Compound & Space group & experiment & Theory & Result \\
\hline
HgLiTe$_{2}$Tl & I-4m2, no. 119 & - & an optimally tuned hybrid (PBE-based) & tuned share of exact exchange at short range 26.0 %; spread of the Wannier function that it's tuned on 3.42 Å² \\
cuprous aluminum tetrabromide (CuAlBr$_{4}$) & P-42c, no. 112 & optical gap = 4.39 eV (powder, diffuse reflectance onset) & HSE06 hybrid DFT & calculated least direct gap 4.11 eV \\
K$_{2}$LiNbO$_{4}$ & C2/m, no. 12 & - & G0W0@r2SCAN (with r2SCAN's spin-orbit coupling added) & calculated least direct gap by G0W0 with spin-orbit coupling 6.78 eV; calculated excess of the least direct gap over the band gap by G0W0 with spin-orbit coupling 0.00 eV \\
HRh$_{3}$Y & Pm-3m, no. 221 & - & r2SCAN meta-GGA & spread of the superconducting gap over the Fermi surface in r2SCAN 171 %; coherence length without defects in r2SCAN 207 nm; London penetration depth without defects 43 nm; product of λ and the phonons' mean square energy in r2SCAN 417 meV²; logarithmic mean energy of the phonons that couple in r2SCAN 21.8 meV \\
CdGa2Te4 & I-42m & - & r2SCAN+rVV10 & net magnetic moment 0.00 μB/atom \\
Ag$_{2}$Se$_{4}$SiSr & I222, no. 23 & - & r2SCAN+rVV10 & density 5.47 g/cm³; energy above competing phases -3 meV/atom; cohesive energy 3.85 eV/atom \\
schafarzikite-type zinc antimonite & - & - & r2SCAN meta-GGA & calculated band gap 3.03 eV \\
O$_{6}$Pb$_{3}$Ti & Pm, no. 6 & - & HSE06 hybrid DFT & calculated band gap with spin-orbit coupling 2.14 eV \\